Simulation summary

crystal, space group, case, theory, result, measured
hexagonal GeSb₂Te₄, -, -, LDA, minimum optical phonon frequency ω_min at the Γ point (imaginary modes negative) 40.48 1/cm, -
ordered AlAs₀.₅Sb₀.₅, "R3m, rhombohedral", uniaxial [112̄0] strain of +1%, r2SCAN, minimum optical phonon frequency ω_min at the Γ point (imaginary modes negative) 64.19 1/cm, -
In₂GaPAs₂, "P3m1, trigonal", uniaxial [0001] strain of +1%, PBEsol, minimum optical phonon frequency ω_min at the Γ point (imaginary modes negative) 45.83 1/cm, -
TiCu, "R3̄m, rhombohedral", -, MACE-MPA-0 (machine-learned potential), minimum optical phonon frequency ω_min at the Γ point (imaginary modes negative) 116.5 1/cm, -
rutile MgF₂, -, -, PBE, minimum optical phonon frequency ω_min at the Γ point (imaginary modes negative) 90.76 1/cm; average ε_∞ 1.971; long-wavelength refractive index n_∞ averaged over polarisation directions 1.404; n_e − n_o 0.012, "electronic permittivity 1.91 (rutile), refractive index 1.39 (at 633 nm), size of the birefringence 0.012 (single crystal, at 589.3 nm)"
rock-salt TiN, "Fm3̄m, cubic", "(001) biaxial strain, ε = -3%", revPBE, minimum optical phonon frequency ω_min at the Γ point (imaginary modes negative) 449.1 1/cm, -
Ga2BAs3, P3m1, +2% biaxial strain in the (0001) plane, r2SCAN, minimum optical phonon frequency ω_min at the Γ point (imaginary modes negative) 60.49 1/cm, -
Al2PAs, P3m1, -, r2SCAN+D4, minimum optical phonon frequency ω_min at the Γ point (imaginary modes negative) 66.47 1/cm, -
alpha-SnO, -, "(001) biaxial strain, ε = -0.75%", LDA, minimum optical phonon frequency ω_min at the Γ point (imaginary modes negative) 117.1 1/cm, -
W₂Mo₂S₇Se, "Pm, monoclinic", -, PET-OMAD-S+D3(BJ) (machine-learned potential), minimum optical phonon frequency ω_min at the Γ point (imaginary modes negative) 34.60 1/cm, -
cristobalite-like BPO₄, -, uniaxial [110] strain of -1%, PBE, minimum optical phonon frequency ω_min at the Γ point (imaginary modes negative) 218.9 1/cm; average ε_∞ 2.601; long-wavelength refractive index n_∞ averaged over polarisation directions 1.613, "unstrained BPO4 (high-cristobalite type, I-4): refractive index 1.597 (at 589 nm, mean index); unstrained BPO4 (tetragonal I-4): electronic permittivity 2.7 (single crystal, in the basal plane, 300 K, FTIR reflectivity)"
RuCoAl₂, "P4/mmm, tetragonal", -, PBEsol, minimum optical phonon frequency ω_min at the Γ point (imaginary modes negative) 183.2 1/cm, -